Calculated properties

## MnPdS2(11-20) surface (R-3m), 4.7 Å thick film
DFT-HSE06 results
magnetic moment: 0.93 μ_B/atom

## La2Pt6Pd2P (Cm), neutral platinum-site vacancy (V_Pt) (6-fold site), 33 atoms/cell
DFT-r2SCAN results
average DOS within approximately ±0.4 eV of the Fermi level: 0.438 states/eV per atom

## 3R graphite (carbon), substitutional germanium impurity (Ge_C), 1 out of 50
optB88-vdW results
remark: doubtful: it includes the strain energy of another functional's geometry
substitution energy E_sub: 5.54 eV

## La4GeSb (P21/m), (100) surface, 12.2 Å film
DFT (LDA) results
work function: 2.66 eV

## MnPd14Cu (P4/mmm)
r²SCAN+rVV10 results
average DOS within approximately ±0.4 eV of the Fermi level: 1.146 states/eV per atom
near-EF spin polarization: -13.91 %
maximum site-projected spin moment: 4.235 μ_B

## Ru2RhCo3(11-20) surface (P3m1), 3.9 Å thick film
DFT-PBEsol results
average nearest-neighbor distance: 2.362 Å
extent of the slab's atomic coordinates along the surface normal: 2.561 Å
shortest interatomic distance d_min: 2.254 Å

## ordered In0.625Ga0.375Te0.25Se0.75 (Cm)
r²SCAN+D3(BJ) results
theoretical minimum direct energy gap: 0.913 eV

## NiPS(001) surface (P21/c), 10.9 Å thick film
DFT-r2SCAN results
theoretical electronic band gap: 0.00 eV

## Ta2MoPd (P4/mmm), tungsten-on-tantalum substitution (W_Ta), 1 out of 16
OFR2 results
average DOS within approximately ±0.4 eV of the Fermi level: 0.802 states/eV per atom

## MgNi3(10-10) surface (P63/mmc), 8.9 Å thick film
DFT (LDA) results
remark: doubtful: it includes the strain energy of another functional's geometry
γ_surf: 1.72 J/m2

## lanthanum platinum borocarbide (LaPt2B2C) (I4/mmm), phosphorus-on-carbon substitution (P_C), 1 out of 5
SOGGA results
average DOS within approximately ±0.4 eV of the Fermi level: 0.385 states/eV per atom

## TiMo2RuN4 (P-3m1)
DFT-HSE06 results
average DOS within approximately ±0.2 eV of the Fermi level: 0.510 states/eV per atom

## NaHf2VF11 (C2/m)
EV93 results
maximum site-projected spin moment: 2.705 μ_B

## UCo4B (P6/mmm), sulfur-on-boron substitution (S_B), 25% S doping
OFR2 results
remark: doubtful
average DOS within approximately ±0.4 eV of the Fermi level: 1.089 states/eV per atom
near-EF spin polarization: -39.04 %
total spin moment per cell: 2.323 μ_B
maximum site-projected spin moment: 1.773 μ_B

## Y5Sn3 (P63/mcm), As substituting for Sn, 1 in 12
r²SCAN+SOC results
average DOS within approximately ±0.4 eV of the Fermi level: 0.598 states/eV per atom

## Ir4Si5 (P21/m)
DFT-PBEsol results
average DOS within approximately ±0.4 eV of the Fermi level: 0.203 states/eV per atom

## SrTaIr2Al(100) surface (I-4m2), 6.3 Å thick film
vdW-DF-cx results
remark: doubtful: it includes the strain energy of another functional's geometry
γ_surf: 1.91 J/m2

## Sr2Ca6Ir (Fm-3m), platinum-on-iridium substitution (Pt_Ir), 1 out of 4
DFT-PBEsol results
average DOS within approximately ±0.4 eV of the Fermi level: 0.898 states/eV per atom

## copper indium disulfide (CuInS2) (Pna21), (010)-oriented surface, 7.7 Å thick film
DFT-HSE06 results
theoretical minimum direct energy gap: 1.943 eV
expt.: bulk CuInS2 (chalcopyrite, I-42d): band gap = 1.55 eV (single crystal, optical absorption)

## stannite Cu2HgGeS4 (I-42m)
DFT-HSE06 results
theoretical largest energy gap near the Fermi level: 1.122 eV
theoretical energy gap between occupied and unoccupied states: 1.122 eV
expt.: Cu2HgGeS4 (high-temperature orthorhombic, Pmn21): band gap = 1.6 eV

## Rh3Zn (P63/mmc), neutral interstitial hydrogen atom (H_i), 24 atoms/cell
DFT-PBEsol results
average DOS within approximately ±0.4 eV of the Fermi level: 1.168 states/eV per atom

## β-MgMoO4 (C2/m), Te substituting for Mg (site 2 of 2), 1 in 8
DFT-PBEsol results
theoretical largest energy gap near the Fermi level: 2.586 eV
theoretical energy gap between occupied and unoccupied states: 0.351 eV
expt.: undoped MgMoO4 (C2/m): band gap = 4.97 eV (single crystal, optical absorption edge)

## Sc6Bi2SbSe3 (C2/m)
DFT (LDA) results
atomic volume: 21.9 Å³ per atom

## BaNb7O9 (P4/mmm)
PBEsol+DMFT results
long-time d-shell moment in the paramagnet (maximum over sites): 0.092 μ_B
maximum equal-time d-shell moment: 1.578 μ_B

## KH3Cu2S2O10 (C2/m), gold-on-copper substitution (Au_Cu), 1 out of 4
DFT-PBEsol results
substitution energy E_sub: 1.79 eV

## La2FeAlO6 (I4/m), zinc-on-iron substitution (Zn_Fe), 1 out of 4
DFT-HSE06 results
remark: not the ground state
theoretical energy gap between occupied and unoccupied states: 1.509 eV
total spin moment per cell: 14 μ_B
maximum site-projected spin moment: 4.137 μ_B

## Hf4SnSe9Te (Cm)
r²SCAN+D3(BJ) results
a: 23.33 Å
unit cell dimension b: 3.787 Å
unit-cell parameter c: 9.168 Å

## Ba3WO6 (R-3)
DFT-PBEsol results
Voigt–Reuss–Hill shear modulus: 23.01 GPa
VRH Young's modulus: 63.56 GPa
elastic stiffness constant C11: 131.1 GPa
elastic stiffness constant C12: 67.99 GPa
elastic stiffness constant C13: 72.50 GPa
elastic stiffness constant C33: 114.9 GPa

## SrSO2 (Aea2)
DFT (LDA) results
harmonic average of the effective mass of holes over crystal directions: 1.690 m0
Voigt–Reuss–Hill shear modulus: 13.03 GPa
VRH Young's modulus: 36.81 GPa
maximum zone-centre vibrational frequency of the computational cell: 788.7 cm⁻¹
Poisson's ratio (Voigt–Reuss–Hill average): 0.412
speed of sound (longitudinal, polycrystalline): 4.617 km s⁻¹

## Ba6O5F (C2/m)
DFT-r2SCAN results
a: 6.783 Å
unit cell dimension b: 11.75 Å
unit-cell parameter c: 6.781 Å

## Sr2YSbO6(010) surface (P21/c), 8.8 Å thick film
SG4 results
remark: doubtful: it includes the strain energy of another functional's geometry
γ_surf: 1.24 J/m2

## ordered Cd0.2Zn0.8Se0.8Te0.2(010) surface (Imm2), 8.2 Å thick film
DFT-r2SCAN results
conduction band minimum below the vacuum level: 3.71 eV